Simulation summary

When ThSn2O4 (space group I4/mmm) is calculated with r2SCAN+rVV10, the cell volume per atom is 16 Å³/atom. When a (0001) slab of hexagonal Ru3B (space group P6322) is calculated with DFT-r2SCAN, the work function Φ is 5.3 eV. When the (001) surface of Na3MoN3 (space group C2/m) is calculated with DFT-r2SCAN, the surface energy per unit area is 0.6 J/m2. We ran DFT-r2SCAN on orthorhombic Sr2ZrSe4 (space group Pbca) and found that its crystallographic density Dx is 4.61 g/cm3, its formation energy ΔEcp relative to the most competing phases is 71 meV atom⁻¹ and its E_coh is 4.73 eV atom⁻¹. When Ta3Mo3C (space group P4/mmm) is calculated with DFT-r2SCAN, the crystallographic density Dx is 13.40 g/cm3, the formation energy ΔEcp relative to the most competing phases is 46 meV atom⁻¹ and the DOS(EF) is 0.44 per eV per atom. When tetragonal ZrSnGe (space group P4/mmm) is calculated with DFT-r2SCAN, the cell volume per atom is 24 Å³/atom. When SrPtAs2O5 (space group Pnma) is calculated with DFT-r2SCAN, the cell volume per atom is 17 Å³/atom. We ran DFT-r2SCAN on Ti2MoGa (space group Fm-3m) and found that its modulus of elasticity in shear is 59 GPa and its elastic modulus (E) is 157 GPa. When trigonal CaZn2F6 (space group P-31m) is calculated with DFT-r2SCAN, the cell volume per atom is 13 Å³/atom. When Bi4O5S (space group P1) is calculated with r2SCAN+rVV10, the computed VBM–CBM gap is 1.5 eV. When tetragonal LaY2Ti4N8 (space group I4/mmm) is calculated with DFT-r2SCAN, the crystallographic density Dx is 5.20 g/cm3, the formation energy ΔEcp relative to the most competing phases is 139 meV atom⁻¹, the E_coh is 6.30 eV atom⁻¹ and the DOS(EF) is 0.12 per eV per atom. We ran DFT-r2SCAN on a (311) slab of cubic Co2TiIn (space group Fm-3m) and found that its surface energy per unit area is 2.2 J/m2. We ran DFT-r2SCAN on triclinic YMo2Mn (space group P-1) (remark: the magnetic order is undecided) and found that its largest site-resolved magnetic moment is 4.06 μB, its μ_0M_s is 0.06 T, its Fermi-level spin polarization magnitude is 2 % and its E(lowest non-FM order) − E(FM) is -195 meV per magnetic atom. When rhombohedral Si2O3NH (space group R-3m) is calculated with r2SCAN+rVV10, the crystallographic density Dx is 1.48 g/cm3, the formation energy ΔEcp relative to the most competing phases is 49 meV atom⁻¹ and the E_coh is 5.83 eV atom⁻¹. When Ti2O3 (R-3c) is measured, the volume is 10.53 Å³/atom (diffraction). When monoclinic titanium(III) oxide (space group Cc) is calculated with r2SCAN+U, the cell volume per atom is 11 Å³/atom. When orthorhombic GdLuO3 (space group Pnma) is calculated with DFT-HSE06, the computed smallest direct gap is 6.08 eV. When a (001) slab of tetragonal NbO(AsO4) (space group P4/n) is calculated with DFT-r2SCAN, the VBM depth below vacuum is 9.3 eV. We ran derived from AFQMC on cohesion (with the RPA's size correction) on rhombohedral BaPoO3 (space group R3c) and found that its correlation energy contribution to cohesion is 2.44 eV atom⁻¹. We ran DFT-r2SCAN on hexagonal AuReN2 (space group P63/mmc) and found that its net spin moment is 0.0 Bohr magnetons per atom. When a (110) slab of tetragonal V5Fe10Ga4Ge (space group I4/m) is calculated with DFT-r2SCAN, the surface energy per unit area is 2.3 J/m2. We ran DFT-r2SCAN on SrMgIn2O5 (space group Pbam) and found that its cell volume per atom is 13 Å³/atom. In the lab, RbPO3 (P21/c) shows a formation enthalpy of -1237 kJ/mol (298.15 K, National Bureau of Standards evaluation of decomposition pressures). When RbPO3 (space group R3m) (no spin) is calculated with DFT-r2SCAN, the heat of formation is -2.2 eV atom⁻¹. We ran r2SCAN+rVV10 on a (101) slab of tetragonal LiBa2BiO (space group P4/mmm) and found that its surface energy per unit area is 0.5 J/m2. We ran DFT-r2SCAN on cubic Fe3CoRh4 (space group Im-3m) and found that its crystallographic density Dx is 9.95 g/cm3, its formation energy ΔEcp relative to the most competing phases is 4 meV atom⁻¹, its E_coh is 5.24 eV atom⁻¹ and its DOS(EF) is 0.54 per eV per atom. When cubic V3Zn3C (space group Fd-3m) is calculated with DFT-PBEsol, the modulus of elasticity in shear is 113 GPa and the elastic modulus (E) is 280 GPa. When triclinic CuMgV2O6 (space group P-1) is calculated with r2SCAN+U, the cell volume per atom is 10 Å³/atom. When orthorhombic Sr3ScAs3 (space group Cmcm) is calculated with DFT-r2SCAN, the net spin moment is 0.0 Bohr magnetons per atom. When monoclinic Sc3O4 (space group C2/m) is calculated with DFT-r2SCAN, the heat of formation is -3.6 eV atom⁻¹. When rhombohedral Fe2WO6 (space group R3m) is calculated with r2SCAN+U, the crystallographic density Dx is 5.24 g/cm3 and the formation energy ΔEcp relative to the most competing phases is 147 meV atom⁻¹. We ran r2SCAN+U on tetragonal TiRuO4 (space group I41/a) and found that its computed VBM–CBM gap is 0.3 eV. We ran r2SCAN+rVV10 on monoclinic MoSbO5 (space group P21/c) (no spin) and found that its computed VBM–CBM gap is 0.0 eV. When the (11-26) surface of Co3MoN4 (space group R3m) is calculated with DFT-r2SCAN (remark: perhaps lowered by a distortion), the surface energy per unit area is 1.9 J/m2.